Computed values

AcHgH2F8 (P-1, No. 2)
functional: HSE
computed minimum direct band gap: 2.18 eV
computed band gap with SOC: 2.03 eV

K4FeP2S8 (P-1)
functional: r²SCAN+rVV10
average Bader charge of K: 0.84 e
average Bader charge of Fe: 0.82 e
average Bader charge of P: 1.55 e
average Bader charge of S: -0.91 e

Cs2CuAmCl6 (Fm-3m)
functional: r²SCAN+rVV10
plasma energy ħω_p: 0.93 eV
v_F,rms: 1.48 ×10⁵ m/s
product of resistivity and mean free path: 90.7 ×10⁻¹⁶ Ω m²
transport spin polarization: 100 %

In6Bi (R-3, No. 148)
functional: r²SCAN
average Bader volume of In: 27.0 Å^3
average Bader volume of Bi: 33.0 Å^3

Nd2Zn17 (R-3m, No. 166)
functional: r²SCAN
number of electrons in occupied 5d states per Nd atom: 3.3
barycentre of the filled part of the Nd 5d band referenced to the Fermi energy: -2.07 eV
number of electrons in occupied 3d states per Zn atom: 10
barycentre of the filled part of the Zn 3d band referenced to the Fermi energy: -7.70 eV

La6AuN (R-3, No. 148)
functional: r²SCAN
ρλ product along the least favorable axis: 42.6 ×10⁻¹⁶ Ω m²
transport spin polarization: 6 %

Sr2Pt3Al9 (Cmcm)
functional: r²SCAN
average volume per atom: 18 Å³ per atom

Au2Ga2Al (P6_3/mmc, No. 194)
functional: r²SCAN
real part ε_1 of the complex permittivity for 633 nm light: 4.6
imaginary dielectric function ε_2(633 nm): 17

MnSb3(PO4)6 (P1, No. 1)
functional: r²SCAN+U
m*_DOS (electrons): 9.2 m_e
effective DOS N_c (T = 300 K): 7e+20 cm⁻³
energy separation to the next conduction band of the same spin: 0.94 eV
separation between the spin-up and spin-down conduction band minima: 1.01 eV
valence-band density-of-states effective mass: 15 m_e
valence band effective density of states N_v at room temperature: 1.4e+21 cm⁻³

EuTa2O6 (P4/mmm)
functional: r²SCAN
magnetic moment: 0.0 Bohr magnetons per atom

Cs3CrBr6 (P2_1/c, No. 14)
functional: r²SCAN+U+rVV10
number of electrons in occupied 5p states per Cs atom: 6.0
occupied Cs 5p band centre relative to the VBM: -6.70 eV
number of electrons in occupied 3d states per Cr atom: 4.5
occupied Cr 3d band centre relative to the VBM: -1.90 eV
number of electrons in occupied 4p states per Br atom: 5.6
occupied Br 4p band centre relative to the VBM: -1.12 eV

Ba2Mg3Ag2 (C2/m)
functional: r²SCAN
average volume per atom: 30 Å³ per atom

Sr2CoTiO6 (Fm-3m, No. 225)
functional: r²SCAN+U
elastic tensor component C11: 314 GPa
elastic tensor component C12: 120 GPa
elastic tensor component C44: 126 GPa

Sr3Al2SnSi (Imm2, No. 44)
functional: r²SCAN
R at λ = 450 nm: 44 %
R at λ = 550 nm: 45 %
R at λ = 633 nm: 41 %
R at λ = 650 nm: 41 %

Mg4Sn2Bi (P21/m)
functional: r²SCAN
number of electrons in occupied 6p states per Bi atom: 4.1
barycentre of the filled part of the Bi 6p band referenced to the Fermi energy: -2.54 eV

MoRh6Zn (P4/mmm)
functional: r²SCAN
average Bader volume of Mo: 12.1 Å^3
average Bader volume of Rh: 14.7 Å^3
average Bader volume of Zn: 10.7 Å^3

YAg8In3 (P3m1, No. 156)
functional: r²SCAN
L* (CIELAB colour): 90
CIELAB red-green coordinate a*: -1
colour coordinate b*: 3
C* (CIELAB color): 3

FeGa2Se3S (P1, No. 1)
functional: r²SCAN
maximum spin moment within an atomic sphere: 3.29 Bohr magnetons

Zr4Cu3P8 (P-4m2)
functional: r²SCAN
unscreened Drude ħω_p: 4.51 eV
lowest of the three principal unscreened plasma energies: 1.81 eV
lowest volume plasmon energy E_p: 19.15 eV
total solar absorptance of an opaque surface: 45 %
luminous transmittance of a 10 nm thick film: 22 %
energy width ΔE of the hyperbolic window: 0.00 eV

Ba2Eu2SbAsO (I4mm, No. 107)
functional: r²SCAN+rVV10
magnetic moment at the Eu site: 6.64 Bohr magnetons
magnetic moment at the Sb site: -0.06 Bohr magnetons
magnetic moment at the As site: -0.07 Bohr magnetons
magnetic moment at the O site: -0.08 Bohr magnetons

Cu6AuAl (P-6m2, No. 187)
functional: r²SCAN
ε_2^inter(0.5 eV): 93
ε_2^inter(0.75 eV): 41
ε_2^inter(1 eV): 32
ε_2^inter(1.25 eV): 28
ε_2^inter(1.5 eV): 22
ε_2^inter(2 eV): 9.9

YNiRhSn (F-43m, No. 216)
functional: r²SCAN
magnetic moment: 0.0 Bohr magnetons per atom

BaGeTe3 (C2/m, No. 12)
functional: HSE
computed minimum direct band gap: 1.01 eV
computed band gap with SOC: 0.83 eV
computed min. direct gap (incl. SOC): 0.84 eV

AlCrIrO6 (P4_2nm, No. 102)
functional: r²SCAN+U
K/G: 1.98
longitudinal sound velocity: 7.63 km s⁻¹
v_t: 4.19 km s⁻¹
average sound velocity: 4.67 km s⁻¹
Debye temp.: 652 K
minimum phonon thermal conductivity: 2.0 W/mK

Nb2Co2InBi (I-42d, No. 122)
functional: r²SCAN
formation energy from the elements: -0.1 eV atom⁻¹

LaSe3 (Cmcm)
functional: r²SCAN+rVV10
Fermi-level DOS projected onto La 5d orbitals (per eV per La atom): 0.016
Fermi-level DOS projected onto La 4f orbitals (per eV per La atom): 0.015
Fermi-level DOS projected onto Se 4p orbitals (per eV per Se atom): 0.21

Rh2CrGe (Fm-3m)
functional: r²SCAN
N(E_F): 0.48 per eV per atom

MgCoZn (Imma, No. 74)
functional: r²SCAN
ρλ product along the least favorable axis: 38.2 ×10⁻¹⁶ Ω m²

YCoGe3 (Cmmm)
functional: r²SCAN
unscreened Drude ħω_p: 3.72 eV
lowest of the three principal unscreened plasma energies: 2.96 eV
lowest volume plasmon energy E_p: 16.94 eV
total solar absorptance of an opaque surface: 50 %
luminous transmittance of a 10 nm thick film: 25 %
energy width ΔE of the hyperbolic window: 0.00 eV

inverse perovskite Ba3SiO
functional: HSE
computed energy gap: 0.6 eV
observed: band gap = 0.62 eV (orthorhombic inverse perovskite, ceramic, 300 K, diffuse reflectance)

Ta4RhSi (P4/mcc, No. 124)
functional: r²SCAN
computed energy gap: 0.0 eV

La8Rh2Ir3 (C2/m, No. 12)
functional: r²SCAN
average Bader charge of La: 1.19 e
average Bader charge of Rh: -1.80 e
average Bader charge of Ir: -1.98 e